Computed values

At the HSE06+D3 level, a nanosheet of ordered HfS1.25Se0.25Te0.5 in Pm (1 monolayer) shows a computed E_gap of 0.59 eV.

According to r2SCAN+D3(BJ)+SOC, the (100) facet of NaSr3Sb2H in Immm (11.8 Å thick) has a computed E_gap of 0.00 eV.

According to HISS, the (100) facet of NiAu2In in I4/mmm (8.1 Å thick) has a computed E_gap of 0.00 eV.

At the HISS level, Sr2IrAuIn4 in Amm2 shows a computed E_gap of 0.00 eV.

According to TASK, Pd5Ag3 in Fmmm has a computed E_gap of 0.00 eV.

According to r2SCAN+SOC, MgYAg2 in P4/mmm has a computed E_gap of 0.00 eV.

At the HSEsol level, the (11-20) facet of KIrS2 in R-3m (5.6 Å thick) shows a computed E_gap of 0.00 eV.

According to PBEsol+DMFT, the (100) facet of BaFeCoP2 in I-4m2 (5.6 Å thick) has a computed E_gap of 0.00 eV.

At the DFT-r2SCAN level, Zr2NbRh in P4/mmm shows a computed E_gap of 0.00 eV.

According to optB88-vdW, the (101) surface of CaSc4Ni5 in P4/mmm (12.4 Å film) has a computed E_gap of 0.00 eV.

At the DFT-HSE06 level, Ti3GaC in C2/m shows a computed E_gap of 0.00 eV.

According to DFT-HSE06, the (101) facet of RhNi2Zn3 in P4/mmm (8.3 Å thick) has a computed E_gap of 0.00 eV.

At the DFT-HSE06 level, the (001) surface of Mn4Al3 in I4/mmm (10.4 Å film) shows a computed E_gap of 0.00 eV.

At the GAM level, Ta6VFe in I4/mmm shows a computed E_gap of 0.00 eV.

According to DFT-r2SCAN, the (001) facet of anti-B-sesquioxide-type magnesium nitride in C2/m (10.6 Å thick) has a computed E_gap of 0.00 eV. In the lab, bulk Mg3N2 (Ia-3) shows a band gap of 2.8 eV.

At the HSE12s level, YLu7C3N in Cm shows a computed E_gap of 0.00 eV.

At the HISS level, a film, in (11-20) orientation, of ScMoC2 (thickness t ≈ 8 Å (ordered-cell indices), Lu substitution at the outermost Sc sites) shows a computed E_gap of 0.00 eV.

At the DFT-r2SCAN level, the (100) facet of Rb3Mn2Br7 in I4/mmm (7.9 Å thick) (remark: not the ground state) shows a computed E_gap of 2.02 eV.

At the DFT-HSE06 level, the (010) facet of CuAlSeTe in Cc (16.3 Å thick) shows a computed E_gap of 2.15 eV.

According to DFT-PBEsol, the (100) facet of Pd8InAl2 in C2/m (19.3 Å thick) has a computed E_gap of 0.00 eV.

According to HSE12, ScRhAu2 in I4/mmm has a computed E_gap of 0.00 eV.

According to HISS, the (11-20) facet of InZnVF6 in P312 (10.7 Å thick) has a computed E_gap of 4.00 eV.

At the rVV10 level, a nanosheet of HfTaSe2Te2 in Cm (2-layer stack) shows a computed E_gap of 0.00 eV.

According to DFT-HSE06, Y2Al3 in Cmcm has a computed E_gap of 0.00 eV.

According to DFT-PBEsol, YPdBi2 in P4/nmm has a computed E_gap of 0.00 eV.

At the rMS-RPBEl level, the (100) facet of SnHg3Se4 in I-42m (15.7 Å thick) shows a computed E_gap of 0.32 eV.

According to DD-r2SCANH, ordered Mg0.5Cd0.5Se in P-4m2 has a computed E_gap of 3.07 eV.

At the HSEsol level, Ni2SeTe2 in P-1 shows a computed E_gap of 0.00 eV.

At the HISS level, the (100) facet of Li2CdSiS4 in I-4 (8.4 Å thick) shows a computed E_gap of 4.03 eV. Experimentally, bulk Li2CdSiS4 (Pmn21) has a band gap of 3.76 eV.

According to DFT-HSE06, Pd2In3 in P4/mbm has a computed E_gap of 0.00 eV.

At the DFT-HSE06 level, the (11-20) surface of InBSb2 in P3m1 (4.0 Å film) shows a computed E_gap of 1.25 eV.

According to DFT-r2SCAN, the (11-20) facet of K6AsBi in P-6m2 (14.9 Å thick) has a computed E_gap of 0.20 eV.